cubic YbB<sub>12</sub> (Fm-3m, no. 225)
functional: DFT (r2SCAN)
atomic volume: 8.0 Å3/atom
observed: volume 7.98 Å³/atom (140 K, diffraction)

triclinic Zr<sub>7</sub>O<sub>11</sub>N<sub>2</sub> (P1, no. 1)
functional: hybrid DFT (HSE06)
atomic volume: 11.6 Å3/atom